Simulation summary

* MnRh2S4 [No. 141]: BEEF-vdW largest local spin magnetic moment μ_spin 4.015 μ_B
* CoCrS2Br2 [No. 11], 2D sheet, thickness of 2 layers: vdW-DF largest local spin magnetic moment μ_spin 2.845 μ_B
* KHBr2 [No. 140], Se-for-Br substitution (Se_Br), sublattice concentration 1/16: HSE06 (remark: doubtful: two programs disagree under PBEsol) largest local spin magnetic moment μ_spin 0.142 μ_B
* AgMnInTe3 [No. 1]: LDA largest local spin magnetic moment μ_spin 4.585 μ_B
* NaMn3O6 [No. 12], (010) face, 12.6-Å-thick slab: HISS largest local spin magnetic moment μ_spin 3.360 μ_B
* CsMnBr3 [No. 194], (10-10) face, 6.5-Å-thick slab: PBEsol (remark: not the ground state) largest local spin magnetic moment μ_spin 4.450 μ_B
* RbNdS2 [R-3m], (11-20) surface, 4.1 Å film: HSEsol largest local spin magnetic moment μ_spin 2.857 μ_B
* Sc2ZnVO6 [No. 1]: r²SCAN largest local spin magnetic moment μ_spin 0.801 μ_B
* AcFePb2O6 [R3]: LAK largest local spin magnetic moment μ_spin 4.136 μ_B
* Cs2RhF4Cl2 [No. 139], (100) face, 3.5-Å-thick slab: HSE06 largest local spin magnetic moment μ_spin 0.703 μ_B
* KH4F5 [No. 88], Se-for-F substitution (Se_F) (3-fold site), sublattice concentration 1/20: HSE06 (remark: doubtful: the result may have an error that comes from the set-up or the analysis) largest local spin magnetic moment μ_spin 0.142 μ_B
* NdTeCl, thin film exposing the (001) face, ca. 8 Å thick: LDA largest local spin magnetic moment μ_spin 3.504 μ_B
* Ag3CuF8 [No. 166]: MS-B86bl (remark: doubtful: the run may have ended in a false, metastable or unconverged electronic or spin state) largest local spin magnetic moment μ_spin 0.000 μ_B
* orthorhombic BaVS3, (110) face, 17.2-Å-thick slab: HSE06 largest local spin magnetic moment μ_spin 1.135 μ_B
* CrBO4 [I-4]: MS1 largest local spin magnetic moment μ_spin 1.022 μ_B
* TlCoBiCl6 [No. 149]: HSE06 largest local spin magnetic moment μ_spin 2.736 μ_B
* Cr2Se2ClI [No. 25]: revTPSS largest local spin magnetic moment μ_spin 3.041 μ_B
* Ba2OFAt [No. 12], La-for-Ba substitution (La_Ba) (5-fold site), sublattice concentration 1/12: optB86b-vdW (remark: doubtful: the result may have an error that comes from the set-up or the analysis) largest local spin magnetic moment μ_spin 0.089 μ_B
* CdI2-type VBr2 [No. 164], 2D sheet, thickness of 4 layers: rVV10 (remark: not the ground state) largest local spin magnetic moment μ_spin 2.687 μ_B
* LaFeO3 [No. 62]: HSE06 largest local spin magnetic moment μ_spin 4.128 μ_B [experimental value: ordered moment = 4.65 μB (for Fe, 43 K, neutron powder diffraction)]
* IrCo4Al5 [No. 123], (101) face, 11.2-Å-thick slab: PBEsol largest local spin magnetic moment μ_spin 1.360 μ_B
* Li7TaO6 [No. 146], Al-for-Li substitution (Al_Li) (site 1 of 3), sublattice concentration 1/14: PBEsol (remark: doubtful: two programs disagree under PBEsol) largest local spin magnetic moment μ_spin 1.050 μ_B
* Ta2VO6 [P42/mnm], (100) surface, 7.1 Å film: PBEsol+SOC (remark: not the ground state) largest local spin magnetic moment μ_spin 2.258 μ_B, maximum absolute local orbital moment 0.046 μ_B
* BaIrPtO6 [No. 149]: r²SCAN largest local spin magnetic moment μ_spin 1.154 μ_B